- NiPS (Pca21): PBEsol+DMFT largest persistent d-electron local moment in the paramagnet 0.148 μ_B, largest instantaneous d-shell moment m_inst 1.067 μ_B
- ZnNi2Ca2 (Immm), (100) slab, 8.2 Å film: r2SCAN+rVV10 E_vac − EF 3.13 eV
- Ga2Al2N3P (Cmm2): HLE16 computed widest gap in the density of states around EF 0.527 eV, computed energy of the lowest unoccupied state relative to the highest occupied state 0.527 eV
- alpha-UNa2O4: r2SCAN meta-GGA volume per atom 13.8 Å3/atom; vs experimental value: UNa2O4 (Pccn): volume = 14.49 Å³/atom (diffraction)
- BeNaSb (P63/mmc), silicon at the antimony position, 1 in 8: HSE06 hybrid DFT (remark: doubtful: it includes the strain energy of another functional's geometry) ΔE_sub 2.06 eV
- tungstenite (WS2) (P63/mmc): PBE0-1/3 computed widest gap in the density of states around EF 2.682 eV, computed energy of the lowest unoccupied state relative to the highest occupied state 2.682 eV; vs experimental value: band gap = 1.4 eV (2H, bulk, indirect)
- Cu6Ag6Ru3Co (Pm): HSE06 hybrid DFT computed E_gap 0.00 eV
- Pd4Si, (101)-oriented slab, about 9 Å thick, with Au for the outermost Pd: vdW-DF2 computed E_gap 0.00 eV